Calculated properties

Task: estimate the hybrid DFT (HSE06) result for tetragonal AsNbSi [P4/nmm] (-3% equibiaxial strain in (110), other strain components zero).
Answer: calculated band gap 0.0 eV
Experimentally, unstrained AsNbSi (P4/nmm) has a band gap of 0 eV (a metal, no gap).

Task: estimate the AM05 result for trigonal In2Ni9Sb [P-3m1].
Answer: calculated band gap 0.0 eV

Task: estimate the DFT-LDA result for half-Heusler PtSbSc.
Answer: calculated band gap 0.6 eV

Q: What does LDA+SOC give for orthorhombic Ge5Sn [Imm2] (+3% isotropic strain within the (010) plane)?
A: The calculated band gap is 0.0 eV.

Q: What does hybrid DFT (HSE06) give for hexagonal Ag3Al2La [P6/mmm]?
A: The calculated band gap is 0.0 eV.

Task: estimate the r²SCANh result for rhombohedral Al3As2In2Sb3 [R3m] (-4.5% equibiaxial strain in (0001), other strain components zero).
Answer: calculated band gap 1.4 eV

Q: What does DFT (PBEsol) give for hexagonal AgRbS [P63/mmc]?
A: The calculated band gap is 0.3 eV.

Q: What does hybrid DFT (HSE06) give for monoclinic Mg2OS3Sn [Cm]?
A: The calculated band gap is 1.3 eV.

Q: What does r²SCAN+SOC give for stannite-type Cu2HgS4Sn (+1% strain applied along the [110] axis)?
A: The calculated band gap is 0.0 eV.
In experiments on unstrained Cu2HgS4Sn (I-42m), the band gap is 0.9 eV (powder, diffuse reflectance).

Q: What does AM05 give for hexagonal AgAuRb2S2 [P-6m2]?
A: The calculated band gap is 0.0 eV.

Q: What does hybrid DFT (HSE06) give for Y2TiMoO8 [I-4]?
A: The calculated band gap is 4.0 eV.

Q: What does HISS give for tetragonal Co3NiSc6Zn2 [I4mm]?
A: The calculated band gap is 0.0 eV.

Q: What does hybrid DFT (HSE06) give for trigonal SSe2Sr3 [P-3m1]?
A: The calculated band gap is 3.1 eV.

Task: estimate the DFT-LDA result for tetragonal AuRbS2 [P4/mbm].
Answer: calculated band gap 1.0 eV

Task: estimate the evGW0@r²SCAN result for H4PbNCl3 [R3] (at 12 GPa).
Answer: calculated band gap 5.2 eV

Task: estimate the hybrid DFT (HSE06) result for GaAl3P3Sb [Cm] (-3% uniaxial strain along [010]).
Answer: calculated band gap 0.8 eV

Q: What does hybrid DFT (HSE06) give for orthorhombic Au2MgS4Si [Pmn21]?
A: The calculated band gap is 2.8 eV.

Task: estimate the DD-RSH-CAM result for K2PbGeBr6 [R3] (at 6 GPa).
Answer: calculated band gap 3.8 eV

Task: estimate the hybrid DFT (HSE06) result for trigonal AlAuNiZr [P-3m1].
Answer: calculated band gap 0.0 eV

Task: estimate the hybrid DFT (HSE06) result for orthorhombic Hf2NTi [Cmmm].
Answer: calculated band gap 0.0 eV

Task: estimate the BEEF-vdW result for triclinic Cu2Hg2S5Sc2Te [P1].
Answer: calculated band gap 0.7 eV

Task: estimate the HSE06+D3(BJ) result for triclinic BrCl2IN2 [P-1].
Answer: calculated band gap 2.7 eV

Q: What does DFT-LDA give for tetragonal CGe2Si [P-4m2] (+0.75% strain applied along the [110] axis)?
A: The calculated band gap is 0.0 eV.

Q: What does HLE16 give for tetragonal GaInN2 [I-42d] (+1% isotropic strain within the (001) plane)?
A: The calculated band gap is 1.2 eV.
Experiment gives In0.5Ga0.5N (alloy, wurtzite, P63mc) a band gap of 1.75 eV (film, 295 K, optical absorption).